Calculated properties

r2SCAN predicts that InAl5 (C2/m) has a unscreened plasma energy of free electrons of 10.61 eV, a least unscreened plasma energy over polarisations of 10.41 eV, a lowest plasmon of 14.34 eV, a plasmonic quality −ε1/ε2 at 633 nm of 2.5, a sunlight absorbed by an opaque piece of 8 % and a daylight through a 10 nm film of 8 %.
r2SCAN gives CuReF6 (Cc) an electron mass (at 8° from the normal to the bc plane) of 11 m_e, an electron mass (at 8° from c) of 30 m_e and an electron mass (along b) of 46 m_e.
r2SCAN predicts that In3 Pd12 W1 (P4/mmm, No. 123) has a states at the Fermi level of 0.39 per eV per atom.
r2SCAN+rVV10 gives Rb4CePa3S12 (Im-3m) a unscreened plasma energy of free electrons of 1.71 eV, a lowest plasmon of 0.65 eV, a width of clear window above plasmon of 0.54 eV, a sunlight absorbed by an opaque piece of 78 %, a daylight through a 10 nm film of 60 % and a mean interband ε2 from 800 to 2500 nm of 0.87.
r2SCAN predicts that Ag1 Bi1 Ca1 F6 (P4₂nm, No. 102) has a gap slope with pressure of -69.3 meV/GPa, a theoretical gap slope with log volume of 4.00 eV, a theoretical least direct gap slope with log volume of 4.01 eV and a hydrostatic bulk modulus of 57.7 GPa.
r2SCAN+U predicts that F6 Mn1 Sn1 (R3̄, No. 148) has a volume of 14.5 Å³ per atom. Measurements on it find a volume of 14.93 Å³/atom (diffraction).
r2SCAN predicts that LaFeZnAl2 (P4/mmm) has a largest spin moment within a sphere of 1.78 μB.
r2SCAN gives Er5 Pt4 (Pnma, No. 62) a formation energy of -1.32 eV per atom.
r2SCAN gives Au1 In1 Ti1 Zr1 (P4mm, No. 99) an absorption of a small sphere in water (400 to 700 nm) of 17 μm²/μm³ and an absorption of a small sphere in water (700 to 1350 nm) of 6.4 μm²/μm³.
r2SCAN predicts that Cu3 Pt5 (R3̄m, No. 166) has a colour CIELAB (L*) of 87, a colour CIELAB (a*) of 1, a colour CIELAB (b*) of 5 and a colour CIELAB (C*) of 5.
r2SCAN+rVV10 gives S2 Tl1 Y1 (R3̄m, No. 166) an electron density of states mass of 2.2 m_e, an effective density of conduction states at 300 K of 8.2e+19 per cm³, a distance to the next conduction band of 0.11 eV, a hole mass of 0.37 m_e, a hole density of states mass of 0.41 m_e and an effective density of valence states at 300 K of 6.5e+18 per cm³.
r2SCAN+rVV10 gives Na3 Np1 Se6 Y2 (C2/m, No. 12) an energy above hull of 3 meV/atom, a cohesive energy of 4.67 eV/atom, a density of 5.17 g/cm³ and a formation energy with spin-orbit coupling of -1.887 eV/atom.